Calculated properties

At the r2SCAN0 level, C15 HfV2 shows a mean atomic volume of 17.7 Å3/atom. As measured, HfV2 (Fd-3m) has a volume of 16.54 Å³/atom (diffraction).
At the HSE06+D3 level, FeSi-type RuGe shows a mean atomic volume of 13.5 Å3/atom.
At the PBE0 level, orthorhombic BaYb2CuO5 (Pnma) shows a mean atomic volume of 13.3 Å3/atom. Experimentally, it has a volume of 13.28 Å³/atom (diffraction).
According to vdW-DF2, tetragonal mercurous fluoride (HgF) (I4/mmm) has a mean atomic volume of 21.0 Å3/atom. Experimentally, HgF (I4/mmm) has a volume of 18.25 Å³/atom (diffraction).
At the r2SCAN0 level, cubic Pd2HfIn (Fm-3m) shows a mean atomic volume of 17.4 Å3/atom.
At the MS2 level, orthorhombic Ba2HgS5 (Pnma) shows a mean atomic volume of 27.9 Å3/atom. In the lab, Ba2HgS5 (Pnma) shows a volume of 27.67 Å³/atom (293 K, diffraction).
According to vdW-DF2, C15 ZrMo2 has a mean atomic volume of 19.4 Å3/atom. Experiment gives it a volume of 18.20 Å³/atom (diffraction).
At the r2SCAN-L level, orthorhombic zinc germanium nitride shows a mean atomic volume of 11.5 Å3/atom. In experiments on it, the volume is 11.40 Å³/atom (diffraction).
According to PBE+U, orthorhombic holmium cobaltite has a mean atomic volume of 10.4 Å3/atom. When HoCoO3 (Pnma) is measured, the volume is 10.27 Å³/atom (diffraction).
At the PBE level, B33 ZrPd shows a mean atomic volume of 19.3 Å3/atom.
According to PBE, cubic TmPt3 (Pm-3m) has a mean atomic volume of 17.1 Å3/atom. Experiment gives it a volume of 16.48 Å³/atom (diffraction).
According to r²SCAN, gamma-silicon nitride (Fd-3m) has a mean atomic volume of 8.2 Å3/atom. When Si3N4 (P63/m) is measured, the volume is 10.40 Å³/atom (295 K, diffraction).
According to PBE0, tetragonal Sr-122 (SrFe2As2) (I4/mmm) has a mean atomic volume of 20.7 Å3/atom. Measurements on SrFe2As2 (I4/mmm) find a volume of 19.04 Å³/atom (diffraction).
According to r2SCAN0, magnetoplumbite (lead hexaferrite) has a mean atomic volume of 10.7 Å3/atom. In experiments on it, the volume is 10.44 Å³/atom (diffraction).
At the optB86b-vdW level, gupeiite (triiron silicide) shows a mean atomic volume of 10.8 Å3/atom. Experiment gives Fe3Si (Fm-3m) a volume of 11.34 Å³/atom (diffraction).
According to HSEsol, alpha-manganese molybdate (C2/m) has a mean atomic volume of 14.0 Å3/atom. Experiment gives it a volume of 14.23 Å³/atom (diffraction).
According to LDA, monoclinic strontium magnesium fluoride (SrMgF4) (P2_1) has a mean atomic volume of 12.5 Å3/atom. Measurements on it find a volume of 13.31 Å³/atom (298 K, diffraction).
At the PBE level, rhombohedral CsYTe3O8 (R-3) shows a mean atomic volume of 18.2 Å3/atom. As measured, it has a volume of 17.48 Å³/atom (298 K, diffraction).
According to r²SCAN, monoclinic gold monoselenide (AuSe) (C2/m) has a mean atomic volume of 25.1 Å3/atom. In experiments on it, the volume is 23.02 Å³/atom (diffraction).
According to PBEsol, rhombohedral nickel carbonate (NiCO3) (R-3c) has a mean atomic volume of 8.7 Å3/atom. Measurements on NiCO3 (R-3c) find a volume of 8.98 Å³/atom (diffraction).
At the B3LYP level, beta-lithium gallate shows a mean atomic volume of 11.0 Å3/atom. Experiment gives it a volume of 10.75 Å³/atom (diffraction).
According to r2SCAN+rVV10, chalcopyrite cadmium silicon arsenide has a mean atomic volume of 23.7 Å3/atom.
According to optB86b-vdW, trigonal palladium thiophosphate (Pd3P2S8) (P-3m1) has a mean atomic volume of 22.9 Å3/atom. As measured, it has a volume of 22.54 Å³/atom (diffraction).
According to revPBE, rhombohedral scandium chloride (ScCl3) (R-3) (remark: it relaxed far from the starting structure) has a mean atomic volume of 37.6 Å3/atom. Experiment gives it a volume of 26.11 Å³/atom (293 K, diffraction).
According to vdW-DF-cx, Heusler Fe2VSn has a mean atomic volume of 13.1 Å3/atom. Experiment gives it a volume of 13.23 Å³/atom (diffraction).
At the r2SCANh level, CaNb2O6 (Pbcn) shows a mean atomic volume of 12.5 Å3/atom. Experiment gives it a volume of 12.41 Å³/atom (diffraction).
At the HSE06+D3 level, rhombohedral thallium(I) oxide (Tl2O) (R-3m) shows a mean atomic volume of 21.8 Å3/atom. Experiment gives it a volume of 22.51 Å³/atom (diffraction).
According to PBE+D3, cesium silver indium chloride double perovskite has a mean atomic volume of 29.1 Å3/atom. In experiments on Cs2AgInCl6 (Fm-3m), the volume is 28.68 Å³/atom (213 K, diffraction).
At the RPBE level, Sc5Ga3 (P63/mcm) shows a mean atomic volume of 21.9 Å3/atom.
According to rev-vdW-DF2, α-Zn3P2 (P42/nmc) has a mean atomic volume of 18.6 Å3/atom. In experiments on it, the volume is 18.59 Å³/atom (diffraction).
At the PBEsol level, cubic iridium triantimonide (IrSb3) (Im-3) shows a mean atomic volume of 24.9 Å3/atom. Experimentally, it has a volume of 24.73 Å³/atom (diffraction).
According to r2SCAN+rVV10, pyrite-type silicon diphosphide has a mean atomic volume of 15.6 Å3/atom. Measurements on SiP2 (Pa-3) find a volume of 15.36 Å³/atom (diffraction).